Simulation summary

DFT-PBE run on K2Mn(SO4)2·2H2O (P-1) finished: spin moment of Mn = 4.20 μB
revTPSS run on L12 Mn₃Ir (Pm3̄m) finished: spin moment of Mn = 2.71 μB [experiment: ordered moment 2.6 μB (L12 (AuCu3 type), for Mn)]
DFT-r2SCAN run on L10 platinum manganese finished: spin moment of Mn = 4.05 μB [experiment: ordered moment 4.3 μB (powder, for Mn, 295 K, neutron diffraction)]
DFT-PBEsol run on manganese(II) orthosilicate (Mn₂SiO₄) (Pnma) finished: spin moment of Mn = 4.08 μB [experiment: ordered moment 2.56 μB (tephroite, single crystal, for Mn, 20 K, M1 site, antiferromagnetic component, in applied magnetic field, polarized neutron diffraction)]
BEEF-vdW run on hübnerite (manganese(II) tungstate) finished: spin moment of Mn = 4.08 μB [experiment: ordered moment 4.5 μB (wolframite, monoclinic P2/c, for Mn, 9 K, neutron diffraction)]
r2SCAN+D4 run on half-Heusler MnNiSb (F4̄3m) finished: spin moment of Mn = 3.86 μB, spin moment of Ni = 0.18 μB [experiment: ordered moment 3.85 μB (for Mn, XMCD sum rules), ordered moment 0.19 μB (for Ni, 15 K, polarized neutron scattering)]
revTPSS run on Heusler Mn2VAl (Fm-3m) finished: spin moment of Mn = 1.40 μB, spin moment of V = 0.77 μB [experiment: ordered moment 1.5 μB (for Mn, give or take 0.3, by neutron diffraction), ordered moment 0.9 μB (for V, by neutron diffraction)]
optB86b-vdW run on zinc manganite (ZnMn₂O₄) (I4₁/amd) finished: spin moment of Mn = 3.08 μB
vdW-DF-cx run on Mn2Mo3O8 (P63mc) finished: spin moment of Mn = 3.87 μB, spin moment of Mo = 0.01 μB [experiment: ordered moment 4.3 μB (for Mn, 4.2 K, neutron powder diffraction)]
PBE0 run on FeB-type manganese monoboride (Pnma) finished: spin moment of Mn = 3.19 μB
HSEsol run on hexagonal lutetium manganite (P6₃cm) finished: spin moment of Mn = 3.20 μB [experiment: ordered moment 3.7 μB (hexagonal YMnO3 type, for Mn, neutron diffraction)]
PBE0 run on hexagonal Mn₅Si₃ (P6₃/mcm) finished: spin moment of Mn = 3.64 μB [experiment: ordered moment 2.3 μB (for Mn, the largest of the sites' moments)]
DFT-PBEsol run on Mn2O3 (Pbca) finished: spin moment of Mn = 3.13 μB [experiment: ordered moment 3.5 μB (for Mn, 2 K, neutron powder diffraction)]
optB88-vdW run on trimanganese tetraoxide (Mn₃O₄) (I4₁/amd) finished: spin moment of Mn = 3.72 μB [experiment: ordered moment 3.64 μB (hausmannite, for Mn, 4.7 K, octahedral B site)]
BLYP run on manganese aluminum oxide spinel finished: spin moment of Mn = 3.90 μB [experiment: ordered moment 3.58 μB (spinel, for Mn, 4.2 K, tetrahedral site, inversion 0.042, not corrected for inversion, neutron diffraction)]
B3LYP run on AlB2-type manganese diboride finished: spin moment of Mn = 3.44 μB [experiment: ordered moment 2.6 μB (powder, for Mn, neutron diffraction)]
r2SCAN+D4 run on cubic perovskite TlMnCl3 (Pm-3m) finished: spin moment of Mn = 4.36 μB [experiment: TlMnCl3 (phase not stated): ordered moment 4.7 μB (for Mn, 4.2 K, neutron diffraction)]
r2SCAN0 run on C1b MnPtSn finished: spin moment of Mn = 4.43 μB [experiment: ordered moment 3.52 μB (cubic half-Heusler, for Mn, 2 K, powder neutron diffraction)]
r2SCAN+U run on monoclinic CuMnO₂ finished: spin moment of Mn = 3.38 μB [experiment: ordered moment 3.03 μB (for Mn, roughly, at 4 K, by neutron diffraction, on a powder)]
vdW-DF3-opt2 run on hexagonal MnPtGa finished: spin moment of Mn = 3.49 μB
revPBE run on alpha-manganese arsenide finished: spin moment of Mn = 3.15 μB, spin moment of As = 0.13 μB [experiment: ordered moment 3.5 μB (NiAs type, powder, for Mn, 130 K, magnetic form factor extrapolated to zero scattering vector, neutron diffraction), ordered moment 0.23 μB (NiAs type, for As, induced, antiparallel to Mn moment, neutron diffraction)]
AM05 run on Pd₂MnSn (Fm3̄m) finished: spin moment of Mn = 3.84 μB [experiment: ordered moment 4.23 μB (for Mn, magnetic and neutron diffraction study)]
SCAN run on cubic elpasolite Cs₂KMnF₆ finished: spin moment of Mn = 3.24 μB
PBE+U run on braunite (Mn₇SiO₁₂) finished: spin moment of Mn = 4.22 μB
LAK run on Cu₂MnAl Heusler alloy (Fm3̄m) finished: spin moment of Mn = 3.90 μB [experiment: ordered moment 3.7 μB (for Mn, 77 K, neutron diffraction)]
OFR2 run on Heusler Ru₂MnSi (Fm3̄m) finished: spin moment of Mn = 2.96 μB
DFT-HSE06 run on NaMnF3 (Pnma) finished: spin moment of Mn = 4.26 μB
HSEsol run on Sm2Mn3Sb4S12 (C2/m) (remark: 4f moments left out) finished: spin moment of Mn = 4.31 μB
DFT-PBE run on BaMn2As2 (I4/mmm) finished: spin moment of Mn = 3.37 μB [experiment: ordered moment 3.88 μB (tetragonal ThCr2Si2-type, for Mn, 10 K, neutron powder diffraction)]
r2SCANh run on half-Heusler MnIrSn finished: spin moment of Mn = 4.10 μB
vdW-DF-cx run on SrMn₂As₂ (P3̄m1) finished: spin moment of Mn = 3.44 μB [experiment: ordered moment 3.6 μB (trigonal CaAl2Si2-type, for Mn, neutron diffraction)]
r2SCAN+D3 run on CaMn₂O₄ (Pbcm) finished: spin moment of Mn = 3.18 μB [experiment: ordered moment 3.6 μB (orthorhombic, for Mn, 4.2 K)]